Simulation summary

r2SCAN+rVV10 run on Br4HgLi2 (I-4) (remark: without LO-TO splitting) finished: highest Γ-point phonon frequency = 352 cm⁻¹
r2SCAN meta-GGA run on Nd3O7Sb (Cmcm) (remark: without LO-TO splitting) finished: highest Γ-point phonon frequency = 733 cm⁻¹
r2SCAN+U run on huntite-type B4Fe3GdO12 (remark: without LO-TO splitting) finished: highest Γ-point phonon frequency = 1295 cm⁻¹; vs observed: highest zone-centre phonon 1280 cm⁻¹ (295 K, polarized Raman scattering)
r2SCAN meta-GGA run on AlB2-type B2Y (remark: without LO-TO splitting) finished: highest Γ-point phonon frequency = 613 cm⁻¹
r2SCAN meta-GGA run on Al2CTe (I-42d) (remark: without LO-TO splitting) finished: highest Γ-point phonon frequency = 713 cm⁻¹
r2SCAN meta-GGA run on N2PtY2 (I4/mmm) (remark: without LO-TO splitting) finished: highest Γ-point phonon frequency = 640 cm⁻¹
r2SCAN meta-GGA run on YSnF7 (P21) (remark: without LO-TO splitting) finished: highest Γ-point phonon frequency = 638 cm⁻¹
r2SCAN+U run on RbFeCl3 (C2/c) (remark: without LO-TO splitting) finished: highest Γ-point phonon frequency = 288 cm⁻¹
r2SCAN+U run on MnHfTaO6 (P42nm) (remark: has imaginary modes; without LO-TO splitting) finished: highest Γ-point phonon frequency = 812 cm⁻¹
r2SCAN+U run on FeIrMgO6 (P-31c) (remark: without LO-TO splitting) finished: highest Γ-point phonon frequency = 740 cm⁻¹
r2SCAN+rVV10 run on S3Sr (Aea2) (remark: without LO-TO splitting) finished: highest Γ-point phonon frequency = 480 cm⁻¹
r2SCAN meta-GGA run on La4TiO4Se4 (C2/m) (remark: has imaginary modes; without LO-TO splitting) finished: highest Γ-point phonon frequency = 609 cm⁻¹
r2SCAN meta-GGA run on MgCu2-type Zn2Zr (remark: without LO-TO splitting) finished: highest Γ-point phonon frequency = 264 cm⁻¹
r2SCAN meta-GGA run on BiScS3 (R3c) (remark: without LO-TO splitting) finished: highest Γ-point phonon frequency = 341 cm⁻¹
r2SCAN+rVV10 run on Dy6FeTe2 (P-62m) (remark: without LO-TO splitting) finished: highest Γ-point phonon frequency = 202 cm⁻¹
r2SCAN meta-GGA run on O12Sc2Se4Sr (P-1) (remark: without LO-TO splitting) finished: highest Γ-point phonon frequency = 877 cm⁻¹
r2SCAN meta-GGA run on Ca2VN3 (Cmc21) (remark: has imaginary modes; without LO-TO splitting) finished: highest Γ-point phonon frequency = 879 cm⁻¹
r2SCAN+rVV10 run on I4NpO12 (P4_2/n) (remark: without LO-TO splitting) finished: highest Γ-point phonon frequency = 829 cm⁻¹
r2SCAN meta-GGA run on Al2BaZn2 (I4/mmm) (remark: without LO-TO splitting) finished: highest Γ-point phonon frequency = 223 cm⁻¹
r2SCAN+rVV10 run on In2Mg3Se6 (R3) (remark: without LO-TO splitting) finished: highest Γ-point phonon frequency = 335 cm⁻¹
PBEsol+U run on MnPS3 (R-3) (remark: without LO-TO splitting) finished: highest Γ-point phonon frequency = 558 cm⁻¹; vs observed: MnPS3 (monoclinic layered, C2/m): highest zone-centre phonon 580.2 cm⁻¹ (single crystal, 300 K, Raman)
r2SCAN meta-GGA run on InN4PZn2 (Pmn2_1) (remark: without LO-TO splitting) finished: highest Γ-point phonon frequency = 897 cm⁻¹
r2SCAN meta-GGA run on Ca2BiZrO6 (R3) (remark: without LO-TO splitting) finished: highest Γ-point phonon frequency = 656 cm⁻¹
r2SCAN meta-GGA run on F6TiTl2 (P-3m1) (remark: without LO-TO splitting) finished: highest Γ-point phonon frequency = 590 cm⁻¹